According to DFT-r2SCAN, AuAg2Sn4 in C2/m (-3% biaxial strain in the (001) plane) has a unit cell dimension a of 12.82 Å, a b-axis lattice constant of 4.297 Å, a lattice parameter c of 6.093 Å, a density ρ of 9.190 g/cm³, a mean distance to the closest neighbouring atom of 2.804 Å and a shortest Au–neighbor distance in the first coordination shell of 2.757 Å.
According to r²SCAN+D3(BJ), GaAlSe3 in Cmc21 has a unit cell dimension a of 3.788 Å, a b-axis lattice constant of 19.71 Å, a lattice parameter c of 6.224 Å, a density ρ of 4.769 g/cm³, a mean distance to the closest neighbouring atom of 2.405 Å and a shortest Se–neighbor distance in the first coordination shell of 2.357 Å.
As measured, C14H22CuN4 (P-1) has a = 7.916, b = 8.889, c = 10.77 Å (single crystal, 173 K, single-crystal diffraction, on the paper's own axes). According to r²SCAN+D3(BJ), C14H22CuN4 in P-1 (remark: doubtful: two programs disagree under rVV10) has a unit cell dimension a of 7.342 Å.
At the DFT-HSE06 level, H2KO6RbS2 in P1 (-1.5% uniaxial strain along [001]) shows a unit cell dimension a of 5.025 Å, a b-axis lattice constant of 5.865 Å, a lattice parameter c of 6.608 Å, a density ρ of 2.663 g/cm³, a mean distance to the closest neighbouring atom of 1.544 Å and a shortest S–neighbor distance in the first coordination shell of 1.479 Å.
At the DFT-r2SCAN level, Pd3Pt2Si4 in P3m1 (at 10 GPa) shows a unit cell dimension a of 3.502 Å, a lattice parameter c of 12.82 Å, a density ρ of 10.02 g/cm³, a mean distance to the closest neighbouring atom of 2.362 Å, a shortest Si–neighbor distance in the first coordination shell of 2.306 Å and a longest Si bond length in the first coordination shell of 2.570 Å.
According to DFT-r2SCAN, Sr2Ge3Se8 in C2/m has a unit cell dimension a of 14.85 Å, a b-axis lattice constant of 7.613 Å, a lattice parameter c of 6.539 Å, a density ρ of 4.840 g/cm³, a mean distance to the closest neighbouring atom of 2.619 Å and a lattice angle β of the conventional cell of 108.0 °.
At the DFT-PBEsol level, PtPdNi2 in R-3m (spins ferromagnetic) shows a unit cell dimension a of 2.650 Å, a lattice parameter c of 50.81 Å, a density ρ of 13.50 g/cm³ and a mean distance to the closest neighbouring atom of 2.522 Å.
At the DFT-r2SCAN level, Ni2AuZn in I4/mmm shows a unit cell dimension a of 3.837 Å, a lattice parameter c of 6.991 Å, a density ρ of 12.25 g/cm³, a mean distance to the closest neighbouring atom of 2.595 Å, a shortest Zn–neighbor distance in the first coordination shell of 2.595 Å and a longest Zn bond length in the first coordination shell of 2.713 Å.
According to DFT-r2SCAN, CrMo5Ta6 in Immm (+3% biaxial strain in the (010) plane) has a unit cell dimension a of 4.653 Å, a b-axis lattice constant of 6.245 Å, a lattice parameter c of 13.98 Å, a density ρ of 13.22 g/cm³, a mean distance to the closest neighbouring atom of 2.786 Å and a shortest Cr–neighbor distance in the first coordination shell of 2.779 Å.
At the DFT-r2SCAN level, Al2Cu3Pt3 in Pmmm shows a unit cell dimension a of 3.848 Å, a b-axis lattice constant of 3.924 Å, a lattice parameter c of 7.109 Å, a density ρ of 12.84 g/cm³ and a mean distance to the closest neighbouring atom of 2.606 Å.
According to DFT-r2SCAN, AlCdSbTe in R3m has a unit cell dimension a of 4.465 Å, a lattice parameter c of 22.27 Å, a density ρ of 5.037 g/cm³ and a mean distance to the closest neighbouring atom of 2.700 Å.
At the DFT-r2SCAN level, AuRuTi4 in P4/mmm shows a unit cell dimension a of 3.043 Å, a lattice parameter c of 10.44 Å, a density ρ of 8.408 g/cm³, a mean distance to the closest neighbouring atom of 2.735 Å, a shortest Ru–neighbor distance in the first coordination shell of 2.644 Å and a longest Ru bond length in the first coordination shell of 2.644 Å.
In the lab, C5FeO5 (C2/c) shows a = 11.71, b = 6.8, c = 9.28 Å (X-ray diffraction, on the paper's own axes). According to HSE06+D3, C5FeO5 in C2/c (at 1.5 GPa) has a unit cell dimension a of 11.32 Å, a b-axis lattice constant of 6.510 Å, a lattice parameter c of 8.924 Å, a density ρ of 2.085 g/cm³, a mean distance to the closest neighbouring atom of 1.201 Å and a shortest C–neighbor distance in the first coordination shell of 1.140 Å.
At the DFT-r2SCAN level, La2PSbY in Pmc21 shows a unit cell dimension a of 4.282 Å, a b-axis lattice constant of 8.216 Å, a lattice parameter c of 8.188 Å, a density ρ of 5.988 g/cm³ and a mean distance to the closest neighbouring atom of 3.060 Å.
At the DFT-HSE06 level, Pd3ZnO6 in Cmmm shows a unit cell dimension a of 7.094 Å, a b-axis lattice constant of 9.885 Å, a lattice parameter c of 3.089 Å, a density ρ of 7.368 g/cm³, a mean distance to the closest neighbouring atom of 1.988 Å and a shortest O–neighbor distance in the first coordination shell of 1.944 Å.
At the DFT-r2SCAN level, Co2IrNb2Ru3 in Pmm2 shows a unit cell dimension a of 3.798 Å, a b-axis lattice constant of 3.841 Å, a lattice parameter c of 7.522 Å, a density ρ of 12.09 g/cm³, a mean distance to the closest neighbouring atom of 2.637 Å and a shortest Ir–neighbor distance in the first coordination shell of 2.658 Å.
When SrMoO4 (scheelite, I41/a) at ambient pressure is measured, a = 5.36, c = 11.94 Å. When SrMoO4 (tetragonal, I41/a) at ambient pressure is measured, the density is 4.701 g/cm³ (298 K). At the DFT-HSE06 level, tetragonal strontium molybdate (at 12 GPa) shows a unit cell dimension a of 5.237 Å, a lattice parameter c of 11.38 Å, a density ρ of 5.270 g/cm³, a mean distance to the closest neighbouring atom of 1.872 Å, a shortest O–neighbor distance in the first coordination shell of 1.753 Å and a longest O bond length in the first coordination shell of 1.753 Å.
Measurements on C19H14F6N2 (P-1) find a = 8.858, b = 9.351, c = 11.404 Å (single crystal, 90 K, single-crystal X-ray diffraction, on the paper's own axes). At the HSE06+D3 level, C19H14F6N2 in P-1 shows a unit cell dimension a of 8.946 Å, a b-axis lattice constant of 9.194 Å, a lattice parameter c of 11.31 Å, a density ρ of 1.529 g/cm³, a mean distance to the closest neighbouring atom of 1.188 Å and a shortest C–neighbor distance in the first coordination shell of 1.077 Å.
According to DFT-r2SCAN, AgCa4N2Sn in Amm2 has a unit cell dimension a of 4.963 Å, a b-axis lattice constant of 3.547 Å, a lattice parameter c of 19.41 Å, a density ρ of 4.032 g/cm³, a mean distance to the closest neighbouring atom of 2.487 Å and a shortest Ca–neighbor distance in the first coordination shell of 2.380 Å.
At the DFT-r2SCAN level, GeRh5 in C2/m (at 9 GPa) shows a unit cell dimension a of 4.617 Å, a b-axis lattice constant of 8.032 Å, a lattice parameter c of 4.591 Å, a density ρ of 12.14 g/cm³, a mean distance to the closest neighbouring atom of 2.646 Å and a shortest Ge–neighbor distance in the first coordination shell of 2.646 Å.
According to DFT-HSE06, Bi2Cs4KRb in P-6m2 has a unit cell dimension a of 6.456 Å, a lattice parameter c of 12.19 Å, a density ρ of 4.054 g/cm³ and a mean distance to the closest neighbouring atom of 3.885 Å.
According to DFT-r2SCAN, PdV4 in Fmmm (at 12 GPa) has a unit cell dimension a of 3.036 Å, a b-axis lattice constant of 4.205 Å, a lattice parameter c of 20.13 Å, a density ρ of 8.015 g/cm³ and a mean distance to the closest neighbouring atom of 2.482 Å.
At the DFT-r2SCAN level, CdPbRb2Te4 in I-42m shows a unit cell dimension a of 8.964 Å, a lattice parameter c of 7.522 Å, a density ρ of 5.500 g/cm³ and a mean distance to the closest neighbouring atom of 3.101 Å.
At the DFT-r2SCAN level, AgBaGaMg in R3m (+3.6% uniaxial strain along [0001]) shows a unit cell dimension a of 4.709 Å, a lattice parameter c of 18.21 Å, a density ρ of 4.832 g/cm³, a mean distance to the closest neighbouring atom of 2.915 Å, a shortest Ag–neighbor distance in the first coordination shell of 2.743 Å and a longest Ag bond length in the first coordination shell of 2.870 Å.
According to DFT-HSE06, CdSeTe2Zn2 in P3m1 (-0.75% uniaxial strain along [11-20]) has a unit cell dimension a of 4.333 Å, a lattice parameter c of 10.73 Å, a density ρ of 5.525 g/cm³, a mean distance to the closest neighbouring atom of 2.626 Å, a shortest Se–neighbor distance in the first coordination shell of 2.585 Å and a longest Se bond length in the first coordination shell of 2.648 Å.
Experimentally, SiO2 (coesite, C2/c) has a = 7.143, c = 12.36 Å (296 K, monoclinic setting with gamma = 120 deg, X-ray diffraction, on the paper's own axes). Experimentally, unstrained SiO2 (α tridymite, C2/c) has a density of 2270 kg/m³. According to DFT-HSE06, coesite (SiO2) in C2/c (-2.4% uniaxial strain along [001]) has a unit cell dimension a of 7.151 Å, a b-axis lattice constant of 12.49 Å, a lattice parameter c of 7.011 Å, a density ρ of 2.910 g/cm³, a mean distance to the closest neighbouring atom of 1.608 Å and a shortest Si–neighbor distance in the first coordination shell of 1.598 Å.
In the lab, Cu2SiSe3 (Cc) shows a = 6.669, b = 11.797, c = 6.633 Å (single crystal, single-crystal X-ray diffraction, on the paper's own axes). In the lab, unstrained Cu2SiSe3 (β, monoclinic, Cc) shows a density of 5.237 g/cm³ (X-ray density). At the DFT-r2SCAN level, Cu2SiSe3 in Cc (-0.8% biaxial strain in the (010) plane) shows a unit cell dimension a of 6.624 Å, a b-axis lattice constant of 11.80 Å, a lattice parameter c of 6.627 Å, a density ρ of 5.300 g/cm³, a mean distance to the closest neighbouring atom of 2.317 Å and a shortest Cu–neighbor distance in the first coordination shell of 2.377 Å.
According to DFT-r2SCAN, Mo5Nb2W5 in P2/c (-0.5% biaxial strain in the (001) plane) has a unit cell dimension a of 6.321 Å, a b-axis lattice constant of 6.334 Å, a lattice parameter c of 10.10 Å, a density ρ of 13.72 g/cm³, a mean distance to the closest neighbouring atom of 2.727 Å and a shortest Mo–neighbor distance in the first coordination shell of 2.700 Å.
According to DFT-HSE06, Ba2O6PbW in C2/m has a unit cell dimension a of 10.45 Å, a b-axis lattice constant of 6.047 Å, a lattice parameter c of 6.191 Å, a density ρ of 7.847 g/cm³, a mean distance to the closest neighbouring atom of 2.130 Å and a lattice angle β of the conventional cell of 124.5 °.
According to DFT-r2SCAN, RhNiCu2Al4 in Amm2 has a unit cell dimension a of 2.936 Å, a b-axis lattice constant of 5.890 Å, a lattice parameter c of 11.76 Å, a density ρ of 6.477 g/cm³ and a mean distance to the closest neighbouring atom of 2.522 Å.
According to DFT-r2SCAN, AuMgP in P63/mmc (at 4 GPa) has a unit cell dimension a of 4.136 Å, a lattice parameter c of 7.026 Å, a density ρ of 8.049 g/cm³, a mean distance to the closest neighbouring atom of 2.580 Å, a shortest Au–neighbor distance in the first coordination shell of 2.388 Å and a longest Au bond length in the first coordination shell of 2.388 Å.
At the DFT-PBEsol level, Co3MnPd in Imm2 (-3.6% biaxial strain in the (010) plane) (remark: doubtful) shows a unit cell dimension a of 2.436 Å, a b-axis lattice constant of 3.612 Å, a lattice parameter c of 12.36 Å, a density ρ of 10.33 g/cm³, a mean distance to the closest neighbouring atom of 2.337 Å and a shortest Mn–neighbor distance in the first coordination shell of 2.311 Å.